Calculated properties

Q: What does CHGNet 0.3.0 (machine-learned potential) give for WRu3 [Pm-3m] (remark: without LO-TO splitting)?
A: The ω_max(Γ) is 96 cm^-1.

Q: What does mBEEF give for NiAgZn5 [P4/mmm]?
A: The theoretical bandgap is 0.00 eV.

Task: estimate the SevenNet-l3i5 (machine-learned potential) result for VP2 [P6/mmm].
Answer: V/N 12.3 Å3/atom

Q: What does MACE-MPA-0 (machine-learned potential) give for ZnLiKO2 [No. 156]?
A: The elastic stiffness coefficient c44 is 34.35 GPa, the Poisson's ratio (Voigt–Reuss–Hill average) is 0.253, the polycrystalline longitudinal elastic wave velocity vl is 5.711 km/s, the polycrystalline shear wave velocity is 3.283 km/s and the θD^el is 460.3 K.

Task: estimate the LDA (VWN) result for As4Te4SeS [No. 10].
Answer: theoretical lowest direct bandgap 0.516 eV

Task: estimate the r²SCAN result for spinel magnesium orthogermanate (uniaxial [001] strain of +2.4%) (remark: without LO-TO splitting).
Answer: ω_max(Γ) 759 cm^-1
Experiment gives unstrained Mg2GeO4 (Fd-3m) a highest zone-centre phonon of 777 cm⁻¹ (powder, Raman).

Task: estimate the HSE result for GaAl5SbAs5 [P3m1] (-4.5% biaxial strain in the (0001) plane).
Answer: V/N 22.3 Å3/atom

Q: What does HSE give for ZrCaN2 [No. 166]?
A: The V/N is 13.2 Å3/atom.

Task: estimate the GGA-PBEsol result for ordered NbAs0.25P0.75 [No. 25] (-3% isotropic strain within the (001) plane).
Answer: V/N 15.5 Å3/atom

Task: estimate the r2SCANh result for Al3AsSb2 [P-4m2] (on the lattice of Ga3AsSb2).
Answer: theoretical lowest direct bandgap 1.586 eV

Q: What does HSE give for CuPd2Sn [No. 225]?
A: The theoretical bandgap is 0.00 eV.

Q: What does GGA-PBEsol give for Ga2BAlN3P [No. 6]?
A: The hole effective mass (harmonic mean over directions) is 0.434 m₀, the G_VRH is 105.3 GPa, the Hill Young's modulus EH is 263.6 GPa, the Poisson's ratio (Voigt–Reuss–Hill average) is 0.252 and the polycrystalline longitudinal elastic wave velocity vl is 8.355 km/s.

Task: estimate the GGA-PBEsol result for Sn2Si3C3 [No. 6] (remark: without LO-TO splitting).
Answer: ω_max(Γ) 1022 cm^-1

Task: estimate the HSE result for In4PSb3 [R3m].
Answer: θD^el 221.8 K

Task: estimate the SevenNet-0 (machine-learned potential) result for AgGa2BiTe2 [I-4m2].
Answer: formation energy -0.19 eV/atom

Q: What does SOGGA11 give for AlClBr2 [No. 1]?
A: The theoretical bandgap is 4.46 eV.